InGa2AlO6 (R3), -3% uniaxial strain along [0001] | PBE | calculated band-gap energy 2.77 eV
Al6P5As (P3m1), -1% biaxial strain in the (0001) plane | CHGNet 0.3.0 (machine-learned potential) | strain energy 0.959 meV per atom | average of the two in-plane principal stresses (tension taken as positive) -0.662 GPa
trigonal Cd2Sn2S3Te (P3m1, #156) | optB88-vdW | calculated band-gap energy 0.00 eV
rhombohedral GaAlO3 (R32, #155) | r2SCAN | formation enthalpy -2.68 eV atom⁻¹
AgTlTeO3 (Iba2) | rev-vdW-DF2 | electron effective mass 0.58 m₀
hexagonal HfMoN2 (P-6m2, #187) | revPBE (remark: doubtful) | Fermi-surface average of vF 2.719 10⁵ m/s
rhombohedral lithium metatantalate (R-3c, #167), +2% [0001] uniaxial strain | PBEsol | atomic volume 10.7 Å^3/atom; vs measured: unstrained LiTaO3 (R3c): volume = 10.57 Å³/atom (293 K, diffraction)
cubic lead(II) titanate (Pm-3m, #221) | optB88-vdW | calculated direct band gap 1.619 eV
hexagonal WMoSe4 (P-6m2, #187), (0001) biaxial strain, ε = -1.2% | GW (G0W0 from PBE) (remark: doubtful) | calculated direct band gap 1.996 eV; vs measured: unstrained WMoSe4 (alloy, P63/mmc): smallest direct gap = 1.6 eV (80 K, reflectance)
trigonal Hf3TiNb2N6 (P-3m1, #164) | r2SCAN | formation enthalpy -1.73 eV atom⁻¹
α-quartz silicon(IV) oxide (P3_221, #154), (0001) biaxial strain, ε = +2.4% | PBE | strain energy 2.928 meV per atom | average of the two in-plane principal stresses (tension taken as positive) 1.673 GPa
Fe2PbGeI2, ultrathin sheet, in the Al2PbGeI2 lattice | PBE | calculated band-gap energy 0.00 eV